{"compound": "monoclinic N (nitrogen)", "space_group": "C2/c, monoclinic", "system": "at p = 4 GPa", "method": "r2SCAN+D3(BJ)", "volume [Å³ per atom]": 14.2}
{"compound": "Y2Ir6B", "space_group": "Fm-3m", "system": "-2% biaxial strain in the (001) plane", "method": "DFT-PBEsol", "volume [Å³ per atom]": 14.7}
{"compound": "w-aluminum nitride", "method": "DFT-r2SCAN", "volume [Å³ per atom]": 10.4, "measured": "volume = 10.43 Å³/atom (diffraction)"}
{"compound": "orthorhombic Al₆AsP₄Sb", "space_group": "C222, orthorhombic", "method": "DFT-PBEsol", "volume [Å³ per atom]": 22.1}
{"compound": "Zr8FeCoZn2", "space_group": "I4/mmm", "method": "DFT-PBEsol", "volume [Å³ per atom]": 18.6}
{"compound": "orthorhombic Co₅Pt₆ intermetallic", "space_group": "Immm, orthorhombic", "method": "DFT-PBEsol", "volume [Å³ per atom]": 13.6}
{"compound": "Hg4SSe2Te", "space_group": "Pmm2", "system": "at 2 GPa", "method": "SevenNet-l3i5 (machine-learned potential)", "volume [Å³ per atom]": 29.9}
{"compound": "tetragonal PtPd₃Co₄ intermetallic", "space_group": "I4/mmm, tetragonal", "method": "EAM (force field)", "volume [Å³ per atom]": 13.1}
{"compound": "Y4PdAu2Zn", "space_group": "R-3m", "method": "DFT-PBEsol", "volume [Å³ per atom]": 21.9}
{"compound": "h-Al₂Ti", "system": "+0.75% isotropic strain within the (100) plane", "method": "EAM (force field)", "volume [Å³ per atom]": 17.2, "measured": "unstrained Al2Ti (Cmmm): volume = 16.09 Å³/atom (diffraction)"}
{"compound": "tetragonal BaAu₂Al₂ intermetallic", "space_group": "P4/nmm, tetragonal", "system": "at p = 2 GPa", "method": "DFT-PBEsol", "volume [Å³ per atom]": 21.7}
{"compound": "monoclinic magnesium bismuth oxide (MgBi₂O₄)", "space_group": "C2/m, monoclinic", "method": "r2SCAN+rVV10", "volume [Å³ per atom]": 14.1}
{"compound": "monoclinic NbTe2", "space_group": "C2/m", "system": "+1.5% biaxial strain in the (010) plane", "method": "DFT-PBEsol", "volume [Å³ per atom]": 25.6, "measured": "unstrained NbTe2 (C2/m): volume = 26.20 Å³/atom (diffraction)"}
{"compound": "Ge4SiC", "space_group": "P3m1", "system": "-2% biaxial strain in the (0001) plane", "method": "SG4", "volume [Å³ per atom]": 17.6}
{"compound": "rhombohedral copper lutetium telluride (CuLuTe₂)", "space_group": "R3̄m, rhombohedral", "method": "PET-OMAD-S+D3(BJ) (machine-learned potential)", "remark": "doubtful: it relaxed to a cell whose proportions differ from the given one's by over 8%", "volume [Å³ per atom]": 23.2}
{"compound": "orthorhombic ordered Hf₂Te₀.₅S₀.₅", "space_group": "Amm2, orthorhombic", "method": "DFT-r2SCAN", "volume [Å³ per atom]": 21.5}
{"compound": "rhombohedral AsSb₂Se₄", "space_group": "R3̄m, rhombohedral", "method": "r2SCAN+rVV10", "volume [Å³ per atom]": 25.5}
{"compound": "trigonal ruthenium titanium oxide (RuTi₂O₆)", "space_group": "P312, trigonal", "system": "-1.5% isotropic strain within the (0001) plane", "method": "DFT-r2SCAN", "volume [Å³ per atom]": 10.2}
{"compound": "rhombohedral NaBe₄Bi₃ intermetallic", "space_group": "R3̄m, rhombohedral", "method": "SCAN+rVV10", "volume [Å³ per atom]": 21.4}
{"compound": "Mn2Ga5", "space_group": "P4/mbm", "system": "+2.4% biaxial strain in the (110) plane", "method": "DFT-r2SCAN", "remark": "doubtful", "volume [Å³ per atom]": 15.5, "measured": "unstrained Mn2Ga5 (P4/mbm): volume = 15.19 Å³/atom (293 K, diffraction)"}
{"compound": "monoclinic C₂₂H₁₄N₂", "space_group": "P2₁/c, monoclinic", "system": "at p = 6 GPa", "method": "rVV10", "volume [Å³ per atom]": 7.6, "measured": "C22H14N2 (P21/c) at ambient pressure: volume = 9.59 Å³/atom (293 K, diffraction)"}
{"compound": "monoclinic ordered SnSe₀.₇₅Te₀.₂₅", "space_group": "Pm, monoclinic", "method": "rev-vdW-DF2", "volume [Å³ per atom]": 28.6}
{"compound": "trigonal Ta₃Cr₂Mo₄ intermetallic", "space_group": "P3̄m1, trigonal", "system": "+2.25% [11̄00] uniaxial strain", "method": "DFT-r2SCAN", "volume [Å³ per atom]": 15.6}
{"compound": "monoclinic titanium molybdenum sulfide (TiMo₂S₆)", "space_group": "Cm, monoclinic", "system": "+1% isotropic strain within the (100) plane", "method": "rev-vdW-DF2", "volume [Å³ per atom]": 18.1}
{"compound": "PbSn2HgTe4", "space_group": "P2/m", "method": "PET-OMat-S (machine-learned potential)", "volume [Å³ per atom]": 32.6}
{"compound": "monoclinic Ti₃Ga₇ intermetallic", "space_group": "C2/m, monoclinic", "method": "DFT-PBEsol", "volume [Å³ per atom]": 15.2}
{"compound": "orthorhombic magnesium silicon nitride", "space_group": "Pna2₁, orthorhombic", "method": "DFT-r2SCAN", "volume [Å³ per atom]": 10.6}
{"compound": "rhombohedral gadolinium indium sulfide (GdInS₂)", "space_group": "R3̄m, rhombohedral", "method": "DFT-r2SCAN", "volume [Å³ per atom]": 26.3}
{"compound": "rhombohedral SnS₂ (tin disulfide)", "space_group": "R3̄m, rhombohedral", "system": "at p = 2 GPa", "method": "rev-vdW-DF2", "volume [Å³ per atom]": 21.8}
{"compound": "monoclinic Cd₆S₄SeTe", "space_group": "Cm, monoclinic", "method": "DFT-r2SCAN", "volume [Å³ per atom]": 27.4}
{"compound": "hexagonal Lu (lutetium)", "space_group": "P6₃/mmc, hexagonal", "system": "-1.5% [112̄0] uniaxial strain", "method": "DFT-HSE06", "volume [Å³ per atom]": 30.4, "measured": "unstrained Lu (P63/mmc): volume = 29.69 Å³/atom (diffraction)"}
{"compound": "monoclinic As₅S₃SbSe₆", "space_group": "Cm, monoclinic", "system": "-3% [100] uniaxial strain", "method": "PET-OMAD-S+D3(BJ) (machine-learned potential)", "volume [Å³ per atom]": 20.7}